First-principles data

* Rh3CuAl2 [P4/mmm]: HSEsol+SOC density of states within about 0.2 eV of the Fermi level 0.307 states/eV per atom
* TaNb5Ir2 [I4/mmm]: MS-PBEl density of states within about 0.2 eV of the Fermi level 0.811 states/eV per atom
* LaPdGe [P6_3/mmc]: HSE03+SOC density of states within about 0.2 eV of the Fermi level 0.856 states/eV per atom
* NbVB8 [C2/m], at 3 GPa: mTASK density of states within about 0.2 eV of the Fermi level 0.278 states/eV per atom
* ZrIn2Ga [I4/mmm], at 0.5 GPa: HSE06 density of states within about 0.2 eV of the Fermi level 0.257 states/eV per atom, mean Fermi velocity 8.449 10⁵ m/s
* Ba2RuRhGe2 [P-4m2], +0.5% uniaxial strain along [100]: HSE06 density of states within about 0.2 eV of the Fermi level 0.703 states/eV per atom, energy relative to the unstrained cell 0.245 meV/atom, uniaxial stress, positive in tension 0.550 GPa
* CrB-type YSi, -1.5% uniaxial strain along [010]: HSE06 density of states within about 0.2 eV of the Fermi level 0.415 states/eV per atom, mean Fermi velocity 5.524 10⁵ m/s, energy relative to the unstrained cell 3.062 meV/atom, uniaxial stress, positive in tension -3.117 GPa
* VNiSi [Imma]: PBEsol density of states within about 0.2 eV of the Fermi level 0.805 states/eV per atom, shear modulus (Hill average) 143.5 GPa, Young's modulus (Hill average) 355.9 GPa, Drude plasma energy (mean over directions) 3.124 eV, resistivity times mean free path, ρλ (mean over directions) 13.33 10⁻¹⁶ Ω m², Poisson's ratio (Hill average) 0.240
* IrPt2Ag [Pmmm], on the lattice of IrPt2Cu: HSE06 density of states within about 0.2 eV of the Fermi level 0.703 states/eV per atom, mean Fermi velocity 3.777 10⁵ m/s
* Na2CdPb [F-43m]: PBEsol density of states within about 0.2 eV of the Fermi level 0.184 states/eV per atom, mean Fermi velocity 7.397 10⁵ m/s, shear modulus (Hill average) 13.90 GPa, Young's modulus (Hill average) 35.76 GPa, elastic constant C11 36.71 GPa, elastic constant C12 23.54 GPa
* CaRu3SnGe [P-6m2]: LDA density of states within about 0.2 eV of the Fermi level 1.366 states/eV per atom, largest spin moment on one atom 0.004 μB
* Mn2Bi [P4/nmm]: optB88-vdW+SOC (remark: not the ground state) density of states within about 0.2 eV of the Fermi level 0.805 states/eV per atom, largest spin moment on one atom 3.652 μB, largest orbital moment on one atom, in size 0.066 μB
* TaAg [P4/mmm]: AM05 density of states within about 0.2 eV of the Fermi level 0.911 states/eV per atom, mean Fermi velocity 5.576 10⁵ m/s
* W5Al [P4/mmm]: LDA density of states within about 0.2 eV of the Fermi level 1.012 states/eV per atom
* MoCo2 [Immm], +2% biaxial strain in the (001) plane: r²SCAN+rVV10 density of states within about 0.2 eV of the Fermi level 0.787 states/eV per atom, mean Fermi velocity 3.564 10⁵ m/s, spin polarisation near the Fermi level -34.63 %, largest spin moment on one atom 1.481 μB
* 1T-NbTe2, at 1 GPa: optB88-vdW density of states within about 0.2 eV of the Fermi level 0.707 states/eV per atom, mean Fermi velocity 4.049 10⁵ m/s
* In3AlN2As2 [C2]: PBEsol density of states within about 0.2 eV of the Fermi level 0.045 states/eV per atom
* Ni2AuIn2 [P3m1]: PBEsol density of states within about 0.2 eV of the Fermi level 0.519 states/eV per atom, shear modulus (Hill average) 43.60 GPa, Young's modulus (Hill average) 117.5 GPa, elastic constant C11 186.0 GPa, elastic constant C12 113.1 GPa, elastic constant C13 73.95 GPa
* AuB [P-3m1], on the lattice of PtB: MS0 density of states within about 0.2 eV of the Fermi level 0.449 states/eV per atom, mean Fermi velocity 6.514 10⁵ m/s
* ScZrZn [P4/nmm]: r²SCAN+D3(BJ)-ATM density of states within about 0.2 eV of the Fermi level 0.889 states/eV per atom
* PtNi [R-3m], -1% biaxial strain in the (11-20) plane: LDA density of states within about 0.2 eV of the Fermi level 1.646 states/eV per atom, mean Fermi velocity 3.115 10⁵ m/s, spin polarisation near the Fermi level -56.30 %, largest spin moment on one atom 0.718 μB, energy relative to the unstrained cell 3.680 meV/atom, mean in-plane stress, positive in tension -4.572 GPa [observed: unstrained Ni0.5Pt0.5 (alloy, Fm-3m): ordered moment 0.28 μB (for Ni, magnetic diffuse neutron scattering)]
* tau-MnAl: r²SCAN+rVV10 density of states within about 0.2 eV of the Fermi level 0.505 states/eV per atom, mean Fermi velocity 5.423 10⁵ m/s, spin polarisation near the Fermi level -44.82 %, largest spin moment on one atom 2.857 μB [observed: MnAl (τ, P4/mmm): ordered moment 1.94 μB (for Mn)]
* Ga3Al2N4P [R3m]: HSE06 density of states within about 0.2 eV of the Fermi level 0.049 states/eV per atom
* NiAs-type TiAs, +1.5% shear strain between [11-20] and [1-100]: WC density of states within about 0.2 eV of the Fermi level 0.807 states/eV per atom, mean Fermi velocity 2.926 10⁵ m/s
* TaWNb4 [Cmmm]: AM05 density of states within about 0.2 eV of the Fermi level 1.156 states/eV per atom
* BiInSb2S6 [Imm2]: HSE06 density of states within about 0.2 eV of the Fermi level 0.282 states/eV per atom
* Cu [Im-3m]: TM density of states within about 0.2 eV of the Fermi level 0.310 states/eV per atom, mean Fermi velocity 10.73 10⁵ m/s
* Mg3Ir2ZnSi2 [P3m1]: LDA density of states within about 0.2 eV of the Fermi level 0.225 states/eV per atom
* MgFeNi2C [P4/mmm]: PBEsol+SOC density of states within about 0.2 eV of the Fermi level 0.504 states/eV per atom, largest spin moment on one atom 0.385 μB, largest orbital moment on one atom, in size 0.036 μB
* WZrS2Se2 [P3m1], +1.6% biaxial strain in the (0001) plane, other dimensions held: HSE12s density of states within about 0.2 eV of the Fermi level 0.225 states/eV per atom
* Ru4Al3Sn [Pmmm], on the lattice of Ru4Al3Ge: LAK density of states within about 0.2 eV of the Fermi level 0.659 states/eV per atom
* La2GaSi2 [P4/mbm]: optPBE-vdW (remark: doubtful: the k-mesh, or the interpolation on it, may be too coarse) density of states within about 0.2 eV of the Fermi level 0.517 states/eV per atom